DFT results

- In3WO6 [Amm2], no spin: DFT-r2SCAN cell volume per atom 16 A^3/atom
- A15 Nb3Cr: DFT-r2SCAN cell volume per atom 17 A^3/atom
- SrIn2SnN4 [P3_121]: DFT-r2SCAN cell volume per atom 16 A^3/atom
- Mn2AlGe2 [P6_3/mmc]: DFT-r2SCAN cell volume per atom 15 A^3/atom
- YBiSnO6 [P2_1/c]: r2SCAN+rVV10 cell volume per atom 13 A^3/atom
- Fe2W3O12 [Pc]: r2SCAN+U cell volume per atom 14 A^3/atom
- ZnGa2S4 [R3m]: DFT-r2SCAN cell volume per atom 20 A^3/atom
- CaTe (calcium telluride) [P6_3/mmc]: DFT-r2SCAN cell volume per atom 33 A^3/atom; vs lab value: CaTe (Fm-3m): volume 31.93 Å³/atom (diffraction)
- Ni3InP5 [P2_12_12_1]: r2SCAN+rVV10 cell volume per atom 14 A^3/atom
- Bi2ZrSnS6 [P2_1/m], treated as non-magnetic: r2SCAN+rVV10 cell volume per atom 25 A^3/atom
- Ir4Si3 [R-3m]: DFT-r2SCAN cell volume per atom 14 A^3/atom
- In2W2O5 [P2_1/c]: DFT-r2SCAN cell volume per atom 15 A^3/atom
- ScMn2GaGe [I4mm]: DFT-r2SCAN cell volume per atom 17 A^3/atom
- CuInO [P-3]: DFT-r2SCAN cell volume per atom 14 A^3/atom
- BaAc3Mn4O12 [I4/mmm]: DFT-r2SCAN cell volume per atom 12 A^3/atom
- Cs2AuBi [P4_2/m]: DFT-r2SCAN cell volume per atom 46 A^3/atom
- Fe2RuPd [Fm-3m]: DFT-r2SCAN cell volume per atom 13 A^3/atom
- Zr3Se5 [P-1], treated as non-magnetic: r2SCAN+rVV10 cell volume per atom 24 A^3/atom
- Zn36O35 [P3m1], treated as non-magnetic: DFT-r2SCAN cell volume per atom 12 A^3/atom
- Mo2CoNiPt3 [P2_1/m]: DFT-r2SCAN cell volume per atom 14 A^3/atom
- In7Si [R-3m]: DFT-r2SCAN cell volume per atom 26 A^3/atom
- Y2AgIn2 [Cm]: DFT-r2SCAN cell volume per atom 26 A^3/atom
- La2TiAu4O2 [Cmce], treated as non-magnetic: DFT-r2SCAN cell volume per atom 20 A^3/atom
- PtSbS [P2_13]: rev-vdW-DF2 cell volume per atom 20 A^3/atom